Fe5PtPdNi3 (Amm2) by EAM (force field) -> shear modulus (Hill average) 44.24 GPa, Young's modulus (Hill average) 120.8 GPa, Poisson's ratio (Hill average) 0.365, longitudinal speed of sound in a polycrystal 4.444 km/s, transverse speed of sound in a polycrystal 2.049 km/s, elastic Debye temperature 300.8 K
Ba2Nb2O7 (C2/m) by MACE-MPA-0 (machine-learned potential) -> shear modulus (Hill average) 18.96 GPa, Young's modulus (Hill average) 50.30 GPa, Poisson's ratio (Hill average) 0.326, longitudinal speed of sound in a polycrystal 4.247 km/s, transverse speed of sound in a polycrystal 2.156 km/s, elastic Debye temperature 260.0 K
ordered Ba0.5Ca0.5RuO3 (Pmn2_1) by SevenNet-0 (machine-learned potential) -> shear modulus (Hill average) 47.97 GPa, Young's modulus (Hill average) 129.9 GPa, highest zone-centre vibration of the computed cell 501.1 cm⁻¹, energy of mixing from CaRuO3 and BaRuO3 in the Pnma structure 40.07 meV/atom, Poisson's ratio (Hill average) 0.354, longitudinal speed of sound in a polycrystal 5.843 km/s
Mo5B2As (I4/mcm) by PET-OMat-S (machine-learned potential) -> shear modulus (Hill average) 100.3 GPa, Young's modulus (Hill average) 264.8 GPa, elastic constant C11 404.1 GPa, elastic constant C12 159.4 GPa, elastic constant C13 195.5 GPa, elastic constant C33 306.4 GPa
Ni12ZnGe3 (Im-3m) by MACE-MPA-0 (machine-learned potential) -> shear modulus (Hill average) 76.67 GPa, Young's modulus (Hill average) 201.2 GPa, highest zone-centre vibration of the computed cell 253.7 cm⁻¹, energy of mixing from Ni3Ge and Ni3Zn in the Pm-3m structure -10.38 meV/atom, Poisson's ratio (Hill average) 0.312, longitudinal speed of sound in a polycrystal 5.588 km/s
Ta3TiCo12 (Immm) by EAM (force field) -> shear modulus (Hill average) 68.09 GPa, Young's modulus (Hill average) 183.6 GPa, highest zone-centre vibration of the computed cell 335.4 cm⁻¹, energy of mixing from TiCo3 and TaCo3 in the I4/mmm structure -4.551 meV/atom, Poisson's ratio (Hill average) 0.348, longitudinal speed of sound in a polycrystal 5.194 km/s
Cu2Ni3Pd2 (Cm) by EAM (force field) -> shear modulus (Hill average) 44.92 GPa, Young's modulus (Hill average) 120.7 GPa, highest zone-centre vibration of the computed cell 249.9 cm⁻¹, energy of mixing from Cu2Pd5 and Cu2Ni5 in the C2/m structure 37.03 meV/atom, Poisson's ratio (Hill average) 0.344, longitudinal speed of sound in a polycrystal 4.381 km/s
Ba2AuP (R-3m) by MACE-MPA-0 (machine-learned potential) -> shear modulus (Hill average) 9.12 GPa, Young's modulus (Hill average) 24.26 GPa, elastic constant C11 41.16 GPa, elastic constant C12 17.39 GPa, elastic constant C13 17.80 GPa, elastic constant C33 28.44 GPa
Rh4PdAl5 (P4/mmm) by SevenNet-0 (machine-learned potential) -> shear modulus (Hill average) 44.06 GPa, Young's modulus (Hill average) 122.8 GPa, elastic constant C11 231.3 GPa, elastic constant C12 172.4 GPa, elastic constant C13 172.1 GPa, elastic constant C33 228.2 GPa
Nb8Pd (I4/mmm) by MACE-MPA-0 (machine-learned potential) -> shear modulus (Hill average) 33.43 GPa, Young's modulus (Hill average) 94.38 GPa, elastic constant C11 257.5 GPa, elastic constant C12 143.4 GPa, elastic constant C13 137.8 GPa, elastic constant C33 247.3 GPa
Ba4Mg3Ag (P4/mmm) by MACE-MPA-0 (machine-learned potential) -> shear modulus (Hill average) 11.90 GPa, Young's modulus (Hill average) 29.14 GPa, elastic constant C11 29.58 GPa, elastic constant C12 11.55 GPa, elastic constant C13 12.60 GPa, elastic constant C33 26.07 GPa
AgCuAl4 (P3m1) by SevenNet-l3i5 (machine-learned potential) -> shear modulus (Hill average) 25.04 GPa, Young's modulus (Hill average) 68.68 GPa, elastic constant C11 118.6 GPa, elastic constant C12 74.93 GPa, elastic constant C13 69.47 GPa, elastic constant C33 138.1 GPa
MgHf2In3 (P4/mmm) by PET-OMAD-S (machine-learned potential) -> shear modulus (Hill average) 18.10 GPa, Young's modulus (Hill average) 49.99 GPa, elastic constant C11 108.5 GPa, elastic constant C12 33.96 GPa, elastic constant C13 56.11 GPa, elastic constant C33 131.6 GPa
Ti2NbRh3 (P4/mmm) by PET-MAD-S 1.6 (machine-learned potential) -> shear modulus (Hill average) 48.48 GPa, Young's modulus (Hill average) 133.2 GPa, elastic constant C11 249.0 GPa, elastic constant C12 111.6 GPa, elastic constant C13 159.9 GPa, elastic constant C33 221.7 GPa
RhAsSe (P213) by PET-OMAD-S (machine-learned potential) -> shear modulus (Hill average) 76.59 GPa, Young's modulus (Hill average) 193.2 GPa, elastic constant C11 267.6 GPa, elastic constant C12 68.85 GPa, elastic constant C44 64.27 GPa, Poisson's ratio (Hill average) 0.262
RhSn4 (Ccce) by PET-OMAD-S (machine-learned potential) -> shear modulus (Hill average) 29.01 GPa, Young's modulus (Hill average) 76.66 GPa, Poisson's ratio (Hill average) 0.321, longitudinal speed of sound in a polycrystal 3.605 km/s, transverse speed of sound in a polycrystal 1.849 km/s, elastic Debye temperature 218.1 K [experiment: RhSn4 (P3121): Debye temperature = 270 K (single crystal, calorimetric, low-temperature specific heat)]